Q: What does PBE+U give for Sr2Mg2MnF10 (space group C2/m)?
A: The E_f is -3.77 eV atom⁻¹.

Q: What does PET-OMat-S+D3(BJ) (machine-learned potential) give for Mo2S3Te (space group P3m1) (+1.5% uniaxial strain along [0001], other dimensions held) (remark: without LO-TO splitting)?
A: The highest-frequency Γ mode without LO–TO splitting is 448 cm-1.

Q: What does DFT-LDA give for InGa2Sb2Bi (space group P3m1)?
A: The average volume per atom is 30.7 A^3/atom.

Q: What does PET-OMAD-S (machine-learned potential) give for a 2D sheet of Sb2Se3?
A: The in-plane ⟨Y_2D⟩ is 45.00 N/m.

Task: estimate the GGA-PBEsol result for K2SeBr6 (space group Fm-3m).
Answer: cell parameter a 10.35 Å, crystallographic density D_x 3.814 g/cm³, mean nearest-neighbour distance 2.808 Å, shortest K–neighbor distance in the first coordination shell 3.659 Å and longest K bond length in the first coordination shell 3.659 Å
Experimentally, it has a = 10.38 Å (K2PtCl6 type (J1_1)).

Q: What does r²SCAN give for Ti2Pt2GeSi (space group Pmn21) (-1% uniaxial strain along [010])?
A: The energy difference ΔE with respect to the unstrained lattice is 1.068 meV/atom and the uniaxial stress σ (positive in tension) is -2.042 GPa.

Task: estimate the DFT-LDA result for Hg2TeS (space group R-3m).
Answer: average DOS within approximately ±0.2 eV of the Fermi level 0.434 states/eV per atom, Fermi velocity averaged over the Fermi surface 6.416 10⁵ m/s, VRH shear modulus G 24.94 GPa, polycrystalline Young's modulus (Hill) 68.17 GPa, single-crystal elastic constant C12 64.84 GPa and single-crystal elastic constant C33 111.5 GPa

Task: estimate the HSE06@PBE result for Mg2HfZrO6 (space group P4/mmm).
Answer: theoretical minimum direct band gap 2.622 eV

Q: What does GGA-PBE give for PbAg2ZrTe4 (space group Cmm2)?
A: The E_f is -0.41 eV atom⁻¹.

Q: What does GGA-PBE give for SiGe (space group P3m1) (-1% uniaxial deformation along [0001])?
A: The theoretical E_gap is 0.50 eV.
As measured, Si0.5Ge0.5 (alloy, amorphous) has an optical gap of 1.43 eV (film, hydrogenated a-Si,Ge:H, about 50 at.% Ge, magnetron sputtered, Tauc plot).

Q: What does GGA-PBE give for Mg2Zn3O5 (space group R3m) (-3% uniaxial deformation along [0001])?
A: The theoretical E_gap is 1.38 eV.
Measurements on Zn0.6Mg0.4O (alloy, wurtzite, P63mc) find an optical gap of 4.35 eV (film, 298 K, direct-gap plot, excitonic edge, barrier layer, optical transmittance).

Q: What does GGA-PBEsol give for B2 AlRu?
A: The average DOS within approximately ±0.2 eV of the Fermi level is 0.797 states/eV per atom, the Fermi velocity averaged over the Fermi surface is 5.551 10⁵ m/s, the VRH shear modulus G is 114.3 GPa, the polycrystalline Young's modulus (Hill) is 292.2 GPa, the single-crystal elastic constant C11 is 335.9 GPa and the single-crystal elastic constant C12 is 160.8 GPa.
In experiments on AlRu (Pm-3m), the shear modulus is 106 GPa (polycrystal, experimental column of Table 8) and the Young's modulus is 267 GPa (B2).